mTASK predicts that wolframite-type NiMoO4 has a net magnetic moment μ of 0.33 μB/atom.
HSE06+D3(BJ) gives triclinic C10H16O5 (space group P1, No. 1) (at 0.5 GPa) a calculated lowest direct band-gap energy E_dir of 7.331 eV.
PBEsol+DMFT predicts that trigonal V6NiP (space group P-3, No. 147) has a highest long-lived on-site d-electron moment in the paramagnetic (PM) phase of 0.247 μB, a largest equal-time local magnetic moment of any d shell of 1.884 μB and a quasiparticle mass renormalisation of 1.293.
DFT-PBEsol predicts that BaIrSiO6 (space group P312) (+2.25% shear strain between [0001] and [11-20]) has a density of states within about 0.2 eV of the Fermi energy of 0.616 states/eV per atom, a spin polarisation near the Fermi level of 27.60 % and a maximum local spin moment of 0.660 μB.
DFT (r2SCAN) predicts that rhombohedral Sr2PtNi3 (space group R-3m, No. 166) has a cell volume per atom of 17.5 Å³/atom.
GFN1-xTB (tight binding) predicts that WRu8 (space group I4/mmm) (+3% shear strain between [001] and [110]) has a strain energy of 7.440 meV/atom and a stress in shear of 5.451 GPa.
DFT (r2SCAN) predicts that orthorhombic Ti3Co3RuAl (space group C2221, No. 20) has a density of states within about 0.4 eV of the Fermi energy of 0.398 states/eV per atom, a spin polarisation near the Fermi level of 79.48 % and a maximum local spin moment of 1.214 μB.
hybrid DFT (HSE06) gives BaCuO2 (space group Cmmm) a cell volume per atom of 15.2 Å³/atom.
DFT (r2SCAN) predicts that orthorhombic Bi2Se3 (space group Pnma) (+1.5% biaxial strain in the (001) plane) has a cell volume per atom of 30.3 Å³/atom. When unstrained Bi2Se3 (Pnma) is measured, the volume is 28.11 Å³/atom (diffraction).
PET-OMat-S (machine-learned potential) gives monoclinic Co3PdTe8 (space group C2/m, No. 12) a cell volume per atom of 23.8 Å³/atom.
r²SCAN+D3(BJ) predicts that orthorhombic CCl2F2 (space group Fdd2, No. 43) has a unit-cell parameter b of 14.77 angstrom, a c-axis lattice parameter of 5.068 angstrom, a ρ of 2.133 g/cm^3 and a mean NN distance of 1.511 angstrom. As measured, it has a = 10.168, b = 14.964, c = 5.1 Å (1.5 K, powder neutron diffraction, on the paper's own axes).
DD-r²SCANH gives triclinic C6H28N6S6Ge2 (space group P-1, No. 2) a calculated E_gap of 5.03 eV.
DFT (r2SCAN) predicts that hexagonal LaNi2In (space group P63/mmc, No. 194) has a calculated E_gap of 0.00 eV.
MACE-MPA-0 (machine-learned potential) gives monoclinic Cu2MgSnSTe3 (space group Cm, No. 8) a compression modulus of 44 GPa.
DFT (r2SCAN) predicts that tetragonal PrAgAl3 (space group I4mm, No. 107) has a cell volume per atom of 20.7 Å³/atom.
DFT (r2SCAN) gives monoclinic La4AgZn2Al (space group C2, No. 5) (remark: doubtful: it includes the strain energy of another functional's geometry) a ΔH_f of -0.32 eV atom⁻¹.